Simulation summary

At the LDA level, a Cd2SSe(100) slab [Pmn2_1] (4.2 Å film) shows an E_surf of 0.4 J m-2.
At the PBE+D3(BJ) level, CaZn3F8 [Pm-3m] shows a direction-averaged hole mass m_h (harmonic mean) of 2.190 m_e.
At the HSE06@PBE level, Hf2Se3S3 [Pm] shows a calculated lowest direct band-gap energy E_dir of 0.900 eV.
According to r2SCAN, a Re2SiGe(001) slab [P2_1] (9.7 Å film) (remark: doubtful: it includes the strain energy of another functional's geometry) has an E_surf of 2.2 J m-2.
At the LDA level, a TaW5(100) slab [P2/m] (8.2 Å film) shows a mean nearest-neighbor separation of 2.580 Å, a slab thickness d between the centres of the outermost atoms of 6.729 Å and a minimum atomic pair distance r_min of 2.469 Å.
At the SevenNet-l3i5+D3(BJ) (machine-learned potential) level, a two-dimensional crystal of Sn2S3Se [Cm] (1 layer) shows a cleavage energy of 0.3 J m-2.
At the PBEsol level, the (11-20) surface of Ga2NP [R3m] (7.0 Å film) shows a VBM depth below vacuum of 5.3 eV.
According to r2SCAN, a RuRhCoAl3(010) slab [Amm2] (6.2 Å film) has an E_surf of 2.5 J m-2.
At the PBE level, ZrSi2 [Cmcm] (remark: doubtful: it includes the strain energy of another functional's geometry) shows an E_f of -0.7 eV/atom. When ZrSi2 (Cmcm) is measured, the formation enthalpy is -162 kJ/mol.
According to r²SCAN+rVV10, a TaPbSe2(11-20) slab [P-6m2] (8.5 Å film) has an E_vac − E_F of 4.2 eV.
At the r²SCAN+D3(BJ) level, 3R-MoS2 [R3m] shows a direction-averaged hole mass m_h (harmonic mean) of 0.707 m_e. Experimentally, MoS2 (2H, P63/mmc) has a hole mass of 0.8 m_e (in the basal plane, 20 K, ARPES).
At the PET-OMat-S (machine-learned potential) level, a neutral vacancy (V_Yb) in Yb [Fm-3m] (27-atom cell, from the pure elements) shows a formation energy of 1.5 eV.
According to PBE, rutile TiO2 [P4_2/mnm] has an a-axis lattice constant of 4.645 Å and a unit-cell edge length c of 2.965 Å. Experimentally, it has a = 4.593, c = 2.961 Å (rutile).
According to PBE, a zincblende NbN(110) slab (8.4 Å film) has an electronic DOS in a window of about ±0.2 eV centered on the Fermi energy of 0.625 states/eV per atom.
According to PBE, a Mg2CdO3(010) slab [Immm] (9.0 Å film) has an EA of 3.3 eV.
At the PBEsol level, C substituting for N (site 2 of 4) in TaNbN2 [Pmm2] (1 in 12) shows an a-axis lattice constant of 2.939 Å, a length of lattice vector b of 8.579 Å, a unit-cell edge length c of 5.087 Å, an average bond length at the dopant site (6 nearest neighbors) of 2.217 Å and a change in cell volume per atom of 0.356 %.
According to HSE06@PBE, a sheet of ZnGeCl6 [C2] (1 layer) has a calculated lowest direct band-gap energy E_dir of 4.054 eV.
According to PBEsol, Mg3Cd2Zn3S8 [Cmm2] has a mean atomic volume of 22 Å³/atom.
According to PBE, SrCu2As2 [Fmmm] has a mean atomic volume of 20 Å³/atom.
According to MACE-MPA-0 (machine-learned potential), the (001) surface of MoNi4 [I4/m] (7.0 Å film) has an E_surf of 2.8 J m-2.
At the LDA level, a NbMnGe(10-10) slab [P-62m] (5.5 Å film) shows an E_vac − E_F of 4.4 eV.
According to SevenNet-l3i5 (machine-learned potential), the neutral In vacancy (V_In) (site 1 of 2) in ScInN2 [P2/m] (24-atom cell, from the pure elements) has a formation energy of 2.8 eV.
At the HSE06@PBE level, the (100) surface of Si3GeSn2 [Imm2] (8.2 Å film, hydrogen-capped) shows a calculated VBM–CBM gap of 1.5 eV.
At the SevenNet-l3i5 (machine-learned potential) level, substitutional Cd on the In site (Cd_In) in InAlO2 [P6_3/mmc] (1 in 8) shows a substitution energy of -0.1 eV.